{"formula": "IrMn5(021) surface", "sg": "No. 65", "xc": "r2SCAN", "work function [eV]": 3.80}
{"formula": "Al3Co2Fe3(11-20) surface", "sg": "No. 160", "xc": "RPBE", "remark": "on (11−20), next to Al, Co and Fe", "energy of N2's fragments side by side in RPBE [eV]": -0.58}
{"formula": "N4NdTa2", "sg": "No. 62", "xc": "r2SCAN", "density [g/cm³]": 10.88, "energy above competing phases [meV/atom]": 52, "states at Fermi level [per eV per atom]": 0.33}
{"formula": "Sn24Ge7WTe32", "sg": "R3m", "xc": "r2SCAN+rVV10", "shear modulus [GPa]": 20, "Young's modulus [GPa]": 52}
{"formula": "AuGeLa", "sg": "No. 186", "xc": "r2SCAN", "volume [Å³/atom]": 23.9, "lab value": "volume 23.45 Å³/atom (diffraction)"}
{"formula": "Co2NbSn", "sg": "Fm-3m", "xc": "r2SCAN", "volume [Å³/atom]": 14.6, "lab value": "volume 14.56 Å³/atom (diffraction)"}
{"formula": "Ba16GeO48Ti3Zr12", "sg": "No. 225", "case": "start: r²SCAN", "xc": "GW (G₀W₀@r2SCAN)", "calculated band gap [eV]": 4.67}
{"formula": "InO4W", "sg": "No. 2", "xc": "r2SCAN", "remark": "with spin-orbit coupling", "energy above competing phases [meV/atom]": 31}
{"formula": "B16Co15Ge(021) surface", "sg": "No. 8", "case": "spin-paired calculation", "xc": "r2SCAN", "surface energy [J/m2]": 1.77}
{"formula": "Cu2GeSe2Te(010) surface", "sg": "No. 44", "xc": "r2SCAN", "remark": "on (010), C next to Se, O to Cu and Ge", "barrier to splitting gaseous CO2 in r2SCAN [eV]": 2.03, "barrier to splitting adsorbed CO2 in r2SCAN [eV]": 2.18, "transition-state energy for splitting CO2 in r2SCAN [eV]": 2.03, "energy of CO2's fragments side by side in r2SCAN [eV]": 1.61}
{"formula": "BaSrZrSnO6", "sg": "F-43m", "case": "(100) surface", "xc": "r2SCAN", "surface energy [J/m2]": 1.20}
{"formula": "Co13Fe4Nd2", "sg": "No. 160", "xc": "r2SCAN", "remark": "4f moments left out", "largest atomic moment [μB]": 3.01, "magnetisation [T]": 1.50, "size of the spin polarisation at Fermi level [%]": 64, "lead of parallel spins over the best other order [meV per magnetic atom]": 82}
{"formula": "CdCu2S3SiTe", "sg": "No. 8", "xc": "DD-r2SCANH with spin-orbit coupling", "excess of the least direct gap over the band gap by DD-r2SCANH [eV]": 0.03}
{"formula": "SiTe", "sg": "Cmc21", "xc": "r2SCAN", "density [g/cm³]": 4.30, "energy above competing phases [meV/atom]": 75, "cohesive energy [eV/atom]": 3.50}
{"formula": "CO5Ti4", "sg": "No. 5", "xc": "r2SCAN", "net magnetic moment [μB/atom]": 0.00}
{"formula": "Gd8Lu7O24Rh", "sg": "No. 2", "xc": "r2SCAN", "remark": "the magnetic order is undecided", "largest atomic moment [μB]": 6.85, "magnetisation [T]": 0.00, "lead of parallel spins over the best other order [meV per magnetic atom]": -1}